When SnO, doped with 10^19.6 cm⁻³ Na, grown at 400 °C with anion share 1 is calculated with our DFT code (r2SCAN) (remark: in holes, at the solubility limit), the log10 of the maximum achievable doping in cm⁻³ is 19.58.
When Cs$_2$Ba$_5$Au$_{10}$Sn$_2$ in R$\bar{3}$m, #166 is calculated with GGA-PBE, the magnetization M is 0.00 μ_B/atom.
We ran HSE06 on Ba3AgTaO6 in R-3c and found that its calculated E$_g$^dir is 4.35 eV.
In the lab, ZnGeP2 (I-42d) shows an electron affinity of 3.58 eV. When a chalcopyrite ZnGeP$_2$(110) slab is calculated with r2SCAN+rVV10, the semilocal ionization energy is 5.42 eV and the electron affinity at the semilocal level is 4.04 eV.
Measurements on ZrGeTe (P4/nmm) find a volume of 21.42 Å³/atom (diffraction). We ran r2SCAN+rVV10 on ZrGeTe in P4/nmm, #129 and found that its atomic volume is 22.8 A^3/atom.
We ran the study of adsorption in HSE06+D4 (starting from r2SCAN+rVV10's structures) on a Cd$_2$P$_3$Cl(110) slab in C2/c, #15 and found that its energy of adsorption of CO from the D4-corrected HSE06 hybrid functional is -0.43 eV.
We ran r2SCAN+rVV10 on InGa2AlAs4 in Pmn21 and found that its volumetric mass density is 5.06 g/cm³, its decomposition energy ΔE$_d$ (compound minus competing phases) is 18 meV per atom and its E$_{coh}$ per atom is 3.53 eV atom⁻¹.
We ran HSE06 on NiPdO$_4$ in P2/m, #10 and found that its calculated E$_g$^dir is 1.14 eV.
We ran r²SCAN on Si: the Si(001) surface with 1 B, 4 P and 1 H added, structure 4c5c32 and found that its E − E$_{start}$ is -4.18 eV.
When Ge3SiO8 in C2/m is calculated with r²SCAN, the formation energy per atom is -2.07 eV atom⁻¹.
We ran VASP (PBEsol with hybrid band edges) on SnSe:Na ([Na] = 10^17 cm⁻³, growth temperature 500 °C, anion share 1) and found that its base-10 logarithm of the hole concentration per cm³ is 19.00, its log₁₀ solid solubility (cm⁻³) is 20.05 and its chemical-potential supersaturation is -0.641 eV.
When an Ir$_3$Si(101) slab in I4/mcm, #140 is calculated with r²SCAN, the surface formation energy is 2.46 J m-2.